First-principles data

We ran LDA on Na5RbS6 (space group Amm2) and found that its mean atomic volume is 22.7 Å3/atom.
We ran revTPSS on CaGe2 (space group P-3m1) and found that its E_f is -0.54 eV atom⁻¹.
We ran PBEsol on TaWTi2N4 (space group P3m1) (+1.6% uniaxial strain along [0001]) and found that its mean transverse strain ε_trans is -0.389 %.
When yttrium orthotantalate (space group P21) (+2.4% biaxial strain parallel to (001), zero out-of-plane strain) is calculated with PBE, the electron effective mass is 1.55 m₀.
When wurtzite InN (space group P63mc) (-0.75% uniaxial strain along [1-100]) is calculated with PBEsol, the lowest optical phonon frequency at Γ (imaginary shown as negative) is 82.90 cm-1.
When SnHfCd2O6 (space group C2/m) is calculated with vdW-DF-cx, the calculated E_gap is 1.69 eV.
When an atomically thin sheet of TiSeTe is calculated with RPBE (remark: doubtful), the conduction band minimum below the vacuum level is 5.02 eV.
When ZrSi3C4 (space group P3m1) is calculated with LDA, the direction-averaged hole mass mh (harmonic mean) is 0.448 m₀.
We ran LDA on Sn2ZnNa6 (space group C2/m) ((010) plane strained biaxially by -1.6%) and found that its DOS within ~0.2 eV of EF is 0.093 states/eV per atom, its energy difference ΔE with respect to the unstrained lattice is 1.900 meV/atom and its mean in-plane stress (negative in compression) is -0.809 GPa.
We ran PET-OMat-S+D3(BJ) (machine-learned potential) on InS (space group P63/mmc) and found that its modulus of rigidity (Hill average) is 17.79 GPa, its modulus of elasticity (Hill average) is 44.81 GPa, its elastic stiffness coefficient c11 is 75.28 GPa, its elastic stiffness coefficient c12 is 22.87 GPa, its elastic stiffness coefficient c13 is 12.52 GPa and its elastic stiffness coefficient c33 is 44.76 GPa.
We ran PET-OMat-S (machine-learned potential) on TiVO4 (space group I-4m2) and found that its elastic stiffness coefficient c11 is 103.8 GPa, its elastic stiffness coefficient c12 is 333.4 GPa, its elastic stiffness coefficient c13 is 127.8 GPa, its elastic stiffness coefficient c33 is 188.6 GPa and its elastic stiffness coefficient c44 is 42.18 GPa.
When delta-Ni3Nb ((010) plane strained biaxially by +2.4%) is calculated with vdW-DF-cx, the DOS within ~0.2 eV of EF is 0.664 states/eV per atom, the energy difference ΔE with respect to the unstrained lattice is 17.25 meV/atom and the mean in-plane stress (negative in compression) is 9.247 GPa.
We ran PBE on TiW2GeSi5 (space group I4mm) and found that its mean atomic volume is 14.2 Å3/atom.
We ran PBEsol on beta-germanium(IV) nitride and found that its cell length a is 8.057 angstrom, its c is 3.085 angstrom, its density ρ is 5.246 g/cm3 and its mean nearest-neighbour (NN) spacing is 1.837 angstrom. When Ge3N4 (P63/m) is measured, a = 8.032, c = 3.078 Å (β). When Ge3N4 (hexagonal) is measured, the density is 5.25 g/cm³ (powder, 298 K).
We ran GW (G0W0 from PBEsol) on Sc2O3 (space group R-3c) and found that its calculated direct band gap is 6.598 eV. Measurements on Sc2O3 (Ia-3) find a band gap of 6.3 eV.
We ran PBE+D3(BJ) on Zr2S3Se (space group P3m1) and found that its density ρ is 4.344 g/cm3, its mean nearest-neighbour (NN) spacing is 2.578 angstrom, its cell length a is 3.664 angstrom, its c is 11.75 angstrom and its average Zr-site bond length (6 nearest neighbors) is 2.590 angstrom.